Computed values

Crystal; Space group; Case; Method; Remark; Result; lab value
GaAl₂; #164; +2.4% biaxial strain in the (0001) plane, other dimensions held; DFT (LDA); -; "density of states within about 0.2 eV of the Fermi level 0.391 states/eV per atom; mean Fermi velocity 13.78 10⁵ m/s; energy relative to the unstrained cell 8.438 meV/atom; mean in-plane stress, positive in tension 3.098 GPa"; -
NbWS₂Se₂; #187; +3% uniaxial strain along [11-20], other dimensions held; GFN1-xTB (tight binding); -; "density of states within about 0.2 eV of the Fermi level 0.787 states/eV per atom; energy relative to the unstrained cell 4.478 meV/atom; uniaxial stress, positive in tension 3.088 GPa"; -
RuBiFe₂O₆; #146; at 3 GPa; hybrid DFT (HSE06); -; calculated band gap 0.00 eV; -
HfSi₂N₄; #9; -1.2% uniaxial strain along [100]; DFT (PBE); -; volume 10.8 Å³/atom; -
TiZrC₂; #123; -; DFT (PBE); -; volume 11.7 Å³/atom; -
Ir2Hg2O7; Fd-3m; -; r2SCAN+rVV10; doubtful: it includes the strain energy of another functional's geometry; energy of formation -0.74 eV/atom; -
HfTiN2; P3m1; -; DFT (PBEsol); -; "lattice constant a 3.094 Å; lattice constant c 15.00 Å; density 10.19 g/cm³; mean distance to the nearest neighbour 2.167 Å; shortest distance from N to its first shell of neighbours 2.126 Å; longest distance from N to its first shell of neighbours 2.232 Å"; -
TiNbO₄; #119; +1.6% biaxial strain in the (001) plane; CHGNet 0.3.0 (machine-learned potential); -; volume 12.7 Å³/atom; -
Pb5Si3C2; Cm; -; DFT (r2SCAN); -; energy of formation 0.47 eV/atom; -
K2GeBr6; P21/c; -; PET-OMat-S (machine-learned potential); -; "shear modulus (Hill average) 3.70 GPa; Young's modulus (Hill average) 9.65 GPa; energy relative to the P4/mnc structure -4.16 meV/atom; Poisson's ratio (Hill average) 0.304; longitudinal speed of sound in a polycrystal 1.966 km/s; transverse speed of sound in a polycrystal 1.044 km/s"; -
ZrTiSn₂S₈; -; free-standing 2D crystal, +3% biaxial strain in its plane; DFT (LDA); -; calculated smallest direct gap 0.231 eV; -
Ge2SnN4; Pm; -; PET-OMat-S (machine-learned potential); -; energy of formation 0.07 eV/atom; -
AuZn₃; #221; -; PW91; -; volume 15.2 Å³/atom; AuZn3 (Pm-3n): volume = 15.43 Å³/atom (diffraction)
Sc₂GaAlO₆; #146; -; SevenNet-0 (machine-learned potential); -; energy of formation -2.98 eV/atom; -
RbMnSbO₄; #62; -; DFT (r2SCAN); -; largest spin moment on one atom 4.450 μB; -
Ti₅Ge₃; #193; -2% uniaxial strain along [1-100]; DFT (PBEsol); -; calculated band gap 0.00 eV; unstrained Ti5Ge3 (P63/mcm): band gap = 0 eV (metallic, no gap)
Hf₃WO₈; #115; -; PET-OMAD-S (machine-learned potential); -; "shear modulus (Hill average) 95.52 GPa; Young's modulus (Hill average) 246.5 GPa; elastic constant C11 428.9 GPa; elastic constant C12 221.2 GPa; elastic constant C13 64.53 GPa; elastic constant C33 293.1 GPa"; -
trigonal BaSi₂; -; -; WC; -; density of states within about 0.2 eV of the Fermi level 0.369 states/eV per atom; -
Sc2YAl3O9; Cmmm; -; DFT (PBE); -; mean electron mass 0.74 m_e; -
Cu3Au-type MnNi₃; -; -; DFT (PBEsol); -; bulk modulus 202 GPa; -
Cu₂NiTi₃S₈; #166; +0.8% biaxial strain in the (0001) plane; DFT (PBE); -; volume 17.8 Å³/atom; -
Cd₄SSeTe₂; #6; -; DFT (PBEsol); doubtful: the gap is so narrow that the bands may be crossed or inverted; calculated band gap 0.02 eV; -
CoB; #62; -2.4% uniaxial strain along [100]; DFT (LDA); doubtful; density of states within about 0.2 eV of the Fermi level 0.117 states/eV per atom; -
rutile HfO₂; #136; -; DFT (r2SCAN); -; hole mass (harmonic mean over directions) 1.931 m_e; -
ZnSnO₃; #155; -3.6% biaxial strain in the (0001) plane; DFT (PBE); doubtful; energy relative to the unstrained cell 31.56 meV/atom; -
AgGaSSe; Pm; -1.5% biaxial strain in the (010) plane; PBE+D3(BJ); -; mean in-plane stress, positive in tension -1.981 GPa; -
TiO2; C2; -; DFT (PBEsol); -; volume 24.7 Å³/atom; TiO2 (P42/mnm): volume = 10.39 Å³/atom (300 K, diffraction)
HfMoS₄; -; free-standing 2D crystal; optB86b-vdW; -; density of states within about 0.2 eV of the Fermi level 0.619 states/eV per atom; -
TlBiTe₂; #166; -; DFT (r2SCAN); -; "density 7.779 g/cm³; mean distance to the nearest neighbour 3.234 Å; lattice constant a 4.555 Å; lattice constant c 23.83 Å; mean distance from the Te site to its 6 nearest neighbours 3.300 Å"; density = 8.06 g/cm³ (rhombohedral, experimental density), a = 4.509, c = 23.13 Å (F5_1)
Pd2Ni2GeSi3; Pm; -; DFT (PBEsol); -; volume 13.5 Å³/atom; -
Sm2Mn17C3; R-3m; -; DFT (PBE); -; "lattice constant a 8.624 Å; lattice constant c 12.51 Å"; -
orthorhombic TlI; -; -; PET-MAD-S 1.6 (machine-learned potential); -; volume 40.1 Å³/atom; volume = 38.86 Å³/atom (diffraction)